Calculated properties

| formula | symmetry | system | theory | remark | result | lab value |
|---|---|---|---|---|---|---|
| PtNi$_3$Si$_4$ | Pm | +2.4% biaxial strain parallel to (010), zero out-of-plane strain | GGA-PBE | - | avg. NN distance r$_{NN}$ 2.354 Å; shortest bond length from Ni to its first coordination sphere 2.299 Å; longest Ni bond length in the first coordination shell 2.862 Å | - |
| Tl$_3$AsS$_3$ | R3m | at 0.5 GPa | GGA-PBEsol | - | cell parameter a 9.390 Å; unit-cell edge length c 6.923 Å; density ρ 7.389 g/cm³; avg. NN distance r$_{NN}$ 2.582 Å; shortest bond length from Tl to its first coordination sphere 3.001 Å; longest Tl bond length in the first coordination shell 3.008 Å | Tl3AsS3 (R3m) at ambient pressure: a = 9.571, c = 6.989 Å (single crystal, single-crystal diffraction); Tl3AsS3 (ellisite, R3m) at ambient pressure: density 7.04 g/cm³ (X-ray density, X-ray diffraction) |
| ZnSiN2 | P3m1 | - | GW (G0W0 from LDA) | - | theoretical electronic band gap 2.03 eV | - |
| wurtzite HgTe | - | - | PBE+D3(BJ) | - | lowest Γ-point phonon frequency excluding acoustic modes (imaginary reported as negative) 14.98 cm⁻¹ | - |
| HgZn$_2$S$_3$ | P3m1 | +1% biaxial strain parallel to (0001), zero out-of-plane strain | r²SCAN | - | avg. NN distance r$_{NN}$ 2.391 Å; shortest bond length from S to its first coordination sphere 2.330 Å; longest S bond length in the first coordination shell 2.540 Å | - |
| Zn$_2$Ga$_3$AlO$_8$ | R-3m | ε$_{biax}$ = +1.5% in the (0001) plane | GGA-PBEsol | - | average volume per atom 10.4 Å3/atom | - |
| In$_4$GaSbAs$_4$ | I-4m2 | - | PET-OMAD-S (machine-learned potential) | - | elastic constant C$_{44}$ 31.82 GPa | - |
| CuIn2GeO6 | P-6m2 | -3% biaxial strain in the (11-20) plane | CHGNet 0.3.0 (machine-learned potential) | - | energy relative to the unstrained structure 2.382 meV/atom; mean biaxial stress (tension positive) -2.727 GPa | - |
| AlLi | P-6m2 | - | PBE+D3 | - | average DOS within approximately ±0.2 eV of the Fermi level 0.265 states/eV per atom; mean carrier speed at the Fermi energy 9.387 10⁵ m/s | - |
| MgZnSn$_2$O$_6$ | R3 | using the MgZnGe$_2$O$_6$ cell parameters | GW (G0W0 from PBEsol) | - | theoretical electronic band gap 5.09 eV | - |
| Pt4Pd2GeSi2 | Immm | -1.5% uniaxial strain along [010] | GGA-PBEsol | - | theoretical electronic band gap 0.00 eV | - |
| CaSrZr$_2$O$_6$ | P4/mmm | - | GGA-PBE | doubtful: it includes the strain energy of another functional's geometry | ΔE$_f$ -3.17 eV per atom | - |
| PbSi$_4$C$_5$ | R3m | - | WC | - | theoretical E$_g$ (direct) 1.149 eV | - |
| In$_3$AlSb$_3$As | Pm | +2.4% axial strain in the [010] direction | GGA-PBE | - | longest As bond length in the first coordination shell 2.736 Å; average lateral strain -0.698 % | - |
| PX-phase PbTiO$_3$ | - | - | MACE-MPA-0 (machine-learned potential) | - | average volume per atom 15.4 Å3/atom | volume 14.65 Å³/atom (293 K, diffraction) |
| Cd$_2$BiPTe$_6$ | P31m | - | BLYP | - | average DOS within approximately ±0.2 eV of the Fermi level 0.530 states/eV per atom | - |